DFT-PBE predicts that ZrVN₂ in P6̄m2 has a N(E) within ~0.2 eV of E_F of 0.512 states/eV per atom. DFT-PBE gives VTi₃Si₄ in Pmmm a N(E) within ~0.2 eV of E_F of 0.627 states/eV per atom. DFT-PBEsol gives MoVN₂ in Pmm2 (on the lattice of NbVN2) a N(E) within ~0.2 eV of E_F of 0.494 states/eV per atom and an avg. Fermi velocity v_F of 3.658 10⁵ m/s. PW91 predicts that YAl₂ in Fd3̄m has a N(E) within ~0.2 eV of E_F of 0.590 states/eV per atom. DFT (LDA) gives CoNi₃Ge₄ in Pm (-1% uniaxial strain along [001]) a N(E) within ~0.2 eV of E_F of 0.335 states/eV per atom. DFT-PBE predicts that hcp Li in P6₃/mmc (-1% uniaxial strain along [11-20]) has a N(E) within ~0.2 eV of E_F of 0.492 states/eV per atom, an avg. Fermi velocity v_F of 7.649 10⁵ m/s, an energy relative to the unstrained structure of 0.088 meV per atom and a uniaxial normal stress (compression negative) of -0.085 GPa. vdW-DF-cx gives AlB2-type NbB₂ in P6/mmm (-2.4% biaxial strain in the (0001) plane) a N(E) within ~0.2 eV of E_F of 0.347 states/eV per atom and an avg. Fermi velocity v_F of 8.418 10⁵ m/s. DFT (LDA) predicts that PdSb₂S₆ in C2/m has a N(E) within ~0.2 eV of E_F of 0.299 states/eV per atom. rev-vdW-DF2 predicts that CaCuP in P6₃/mmc (+3% uniaxial strain along [0001]) has a N(E) within ~0.2 eV of E_F of 0.193 states/eV per atom. DFT-PBE predicts that MnAu in Pm3̄m (remark: not the ground state) has a N(E) within ~0.2 eV of E_F of 0.553 states/eV per atom, an avg. Fermi velocity v_F of 6.804 10⁵ m/s, a spin polarisation in the vicinity of the Fermi level of -43.44 % and a highest spin magnetic moment among all atomic sites of 3.825 μB. In the lab, MnAu (CsCl type, tetragonally distorted at room temperature, P4/mmm) shows an ordered moment of 4.6 μB (for Mn, extrapolated to 0 K). rSCAN predicts that L10 NiPt in P4/mmm has a N(E) within ~0.2 eV of E_F of 1.079 states/eV per atom, an avg. Fermi velocity v_F of 4.041 10⁵ m/s, a spin polarisation in the vicinity of the Fermi level of -64.54 % and a highest spin magnetic moment among all atomic sites of 0.992 μB. In the lab, Ni0.5Pt0.5 (alloy, Fm-3m) shows an ordered moment of 0.28 μB (for Ni, magnetic diffuse neutron scattering). DFT-r2SCAN gives PdNiIn in P4/nmm a N(E) within ~0.2 eV of E_F of 0.534 states/eV per atom. DFT-PBE predicts that Li₂GeCrS₆ in R3 (on the lattice of Li2GeMoS6) (remark: doubtful) has a N(E) within ~0.2 eV of E_F of 0.176 states/eV per atom. rSCAN predicts that WTiSi₂ in Pmc2₁ (-2% uniaxial strain along [001]) has a N(E) within ~0.2 eV of E_F of 0.633 states/eV per atom. DFT-PBEsol predicts that NbCoCu in Imma (+1.2% uniaxial strain along [001]) has a N(E) within ~0.2 eV of E_F of 1.290 states/eV per atom, a spin polarisation in the vicinity of the Fermi level of 3.29 %, a highest spin magnetic moment among all atomic sites of 0.124 μB, an energy relative to the unstrained structure of 1.059 meV per atom and a uniaxial normal stress (compression negative) of 2.233 GPa. DFT-r2SCAN gives Mo₂Re₂ZnAl in Cm (+3.6% biaxial strain in the (100) plane) a N(E) within ~0.2 eV of E_F of 0.590 states/eV per atom. DFT (LDA) predicts that Hf₅CN₄ in R3̄m (-0.75% biaxial strain in the (0001) plane) has a N(E) within ~0.2 eV of E_F of 0.277 states/eV per atom, an energy relative to the unstrained structure of 2.377 meV per atom and a mean in-plane stress σ_∥ (positive = tensile) of -4.047 GPa. revPBE gives Zr₂PtAg in P4/mmm a N(E) within ~0.2 eV of E_F of 1.020 states/eV per atom and an avg. Fermi velocity v_F of 3.761 10⁵ m/s. SCAN predicts that SiC in P6̄m2 has a N(E) within ~0.2 eV of E_F of 0.264 states/eV per atom and an avg. Fermi velocity v_F of 11.48 10⁵ m/s. PW91 gives YFe2Si2 in I4/mmm (-1% biaxial strain in the (001) plane) a N(E) within ~0.2 eV of E_F of 0.965 states/eV per atom. LAK gives A15 Mo₃Sn a N(E) within ~0.2 eV of E_F of 0.560 states/eV per atom. vdW-DF-cx predicts that layered perovskite Sr₂RuO₄ in I4/mmm (-2.25% biaxial strain in the (001) plane, other dimensions held) has a N(E) within ~0.2 eV of E_F of 0.415 states/eV per atom. WC predicts that IrCo₃ in P6̄m2 (-1% biaxial strain in the (0001) plane) has a N(E) within ~0.2 eV of E_F of 1.251 states/eV per atom, an avg. Fermi velocity v_F of 2.641 10⁵ m/s, a spin polarisation in the vicinity of the Fermi level of 1.04 % and a highest spin magnetic moment among all atomic sites of 1.683 μB. LDA (VWN) gives PdSeTe in P3m1 a N(E) within ~0.2 eV of E_F of 0.445 states/eV per atom and an avg. Fermi velocity v_F of 6.303 10⁵ m/s. DFT-PBE gives an isolated sheet of TiSe₂ a N(E) within ~0.2 eV of E_F of 0.274 states/eV per atom. DFT-PBEsol predicts that AgSbSe₂ in P4/mmm has a N(E) within ~0.2 eV of E_F of 0.275 states/eV per atom and an avg. Fermi velocity v_F of 4.438 10⁵ m/s. DFT (LDA) gives Si₂SeCTe₅ in P3m1 a N(E) within ~0.2 eV of E_F of 0.128 states/eV per atom. DFT (LDA) predicts that La₂RuVO₆ in P4/mmm (remark: doubtful) has a N(E) within ~0.2 eV of E_F of 0.508 states/eV per atom and a highest spin magnetic moment among all atomic sites of 0.734 μB. DFT-r2SCAN gives Ni3Au3Sn2 in R-3m (-1.5% biaxial strain in the (11-20) plane) a N(E) within ~0.2 eV of E_F of 0.424 states/eV per atom, an energy relative to the unstrained structure of 1.850 meV per atom and a mean in-plane stress σ_∥ (positive = tensile) of -1.445 GPa. DFT-PBE predicts that RuIrNi in I4mm has a N(E) within ~0.2 eV of E_F of 1.316 states/eV per atom and an avg. Fermi velocity v_F of 3.624 10⁵ m/s. revPBE gives TaNb2WC4 in Pmm2 a N(E) within ~0.2 eV of E_F of 0.628 states/eV per atom. DFT-PBE predicts that rock-salt VN has a N(E) within ~0.2 eV of E_F of 0.868 states/eV per atom, an avg. Fermi velocity v_F of 4.284 10⁵ m/s, a Voigt–Reuss–Hill shear modulus of 159.1 GPa, a Young's modulus E in the Hill approximation of 408.9 GPa, a c11 of 621.8 GPa and a c12 of 165.2 GPa. In experiments on VN (Fm-3m), the shear modulus is 142 GPa (NaCl type) and the Young's modulus is 357 GPa (NaCl type). In experiments on VN (Fm-3m), the C11 is 533 GPa (film, line-focus acoustic microscopy) and the C12 is 135 GPa (film, line-focus acoustic microscopy).